When NbRuAs [F-43m] is calculated with rSCAN, the volume is 17 Å³/atom.

When B8 magnesium oxide is calculated with mBJ, the calculated smallest direct gap is 6.537 eV. Measurements on MgO (rock salt, Fm-3m) find a band gap of 7.7 eV.

We ran Stillinger-Weber (force field) on CdHgZn3S3Te2 [Cm] and found that its bulk modulus is 76 GPa.

We ran rVV10 on orthorhombic germanium selenide (-1.5% biaxial strain in the (001) plane, other dimensions held) and found that its lowest optical phonon at the zone centre (negative if imaginary) is 28.32 cm⁻¹.

When AlGa3P2AsSb [Pmm2] is calculated with PET-MAD-S 1.6+D3(BJ) (machine-learned potential), the bulk modulus is 69 GPa.

We ran CHGNet 0.3.0 (machine-learned potential) on cobalt orthovanadate (Co3V2O8) [P-1] and found that its volume is 13 Å³/atom. As measured, Co3V2O8 (Cmce) has a volume of 11.07 Å³/atom (diffraction).

We ran PET-OMAD-S (machine-learned potential) on indium nitride (InN) [F-43m] and found that its Poisson's ratio (Hill average) is 0.325, its longitudinal speed of sound in a polycrystal is 5.382 km/s, its transverse speed of sound in a polycrystal is 2.739 km/s and its elastic Debye temperature is 366.2 K. Measurements on InN (P63mc) find a Debye temperature of 674 K (300 K).

When Bi2SeTe2 [C2/m] is calculated with r2SCAN+D3(BJ), the highest zone-centre vibration of the computed cell is 155.3 cm⁻¹.